First-principles data

crystal, symmetry, system, theory, remark, result, expt.
CCaN2, R-3m, -, DFT (PBEsol), -, directionally averaged hole effective mass (harmonic mean) 0.822 mₑ; Voigt–Reuss–Hill shear modulus 19.84 GPa; E_VRH 54.69 GPa; C11 103.1 GPa; C12 38.18 GPa, -
NNbTi, P3m1, -, RPBE, -, "near-Fermi-level density of states (DOS, window half-width ≈ 0.2 eV) 0.308 states/eV per atom; mean carrier speed at the Fermi energy 2.910 10⁵ m/s", -
cubic CNb, -, -, DFT (PBEsol), -, incompressibility 322 GPa, bulk modulus 296 GPa
Au3Ta, Fm-3m, -, PW91, -, mean atomic volume 17.6 Å³ per atom, -
O3-CoNaO2, R-3m, -0.5% equibiaxial strain in (0001), mBJ, -, computed smallest valence-to-conduction band gap at the same k-point 4.149 eV, -
STi, P-6m2, -, r²SCAN+rVV10, doubtful, "near-Fermi-level density of states (DOS, window half-width ≈ 0.2 eV) 0.161 states/eV per atom", -
GaN2Y, P-4m2, -, DFT (r2SCAN), -, mean atomic volume 14.7 Å³ per atom, -
InN3ScY, P3m1, -, DFT (PBEsol), -, electron band mass 0.46 mₑ, -
cubic perovskite BaF3Li, -, +3% [001] uniaxial strain, HSE06@PBE, -, computed smallest valence-to-conduction band gap at the same k-point 8.655 eV, "unstrained BaF3Li (Pm-3m): optical gap 10.08 eV (single crystal, VUV absorption edge)"
wurtzite CdSe, P63mc, 1 GPa, PET-OMAD-S (machine-learned potential), -, "C44 11.73 GPa; isotropic Poisson ratio (VRH) 0.389; longitudinal wave velocity of the polycrystalline aggregate 3.582 km s⁻¹; speed of sound (shear waves, polycrystal) 1.526 km s⁻¹; Debye temperature (elastic) 169.9 K", "CdSe (P63mc) at ambient pressure: C44 13.2 GPa, Poisson's ratio 0.37, longitudinal speed of sound 3.57 km/s (single crystal, low temperature, resonant Brillouin scattering), transverse speed of sound 1.54 km/s (single crystal, 300 K, piezoelectrically active shear mode), Debye temperature 181 K"
α-Ti, -, +1.6% equibiaxial strain in (0001), MEAM (force field), without LO-TO splitting, top zone-centre optical mode 255 1/cm, -
MoN4Zr3, P-6m2, -, DFT (r2SCAN), -, lowest ω_opt(Γ) (< 0 if imaginary) 82.75 1/cm, -
AlCu, R-3m, -, DFT (PBEsol), without LO-TO splitting, top zone-centre optical mode 307 1/cm, -
KSbZn, P-6m2, +1.5% equibiaxial strain in (0001), DFT (PBEsol), -, strain energy per atom 4.598 meV/atom; avg. in-plane stress (+ = tension) 1.609 GPa, -
CrB-type BNb, Cmcm, [010]–[001] shear strain: +3.38%, DFT (PBEsol), -, electron-phonon mass enhancement parameter λ 0.233; electron mean free path at 300 K 16.68 nm, -
CdCSe3, R-3c, -, mBJ, -, computed bandgap energy 0.98 eV, -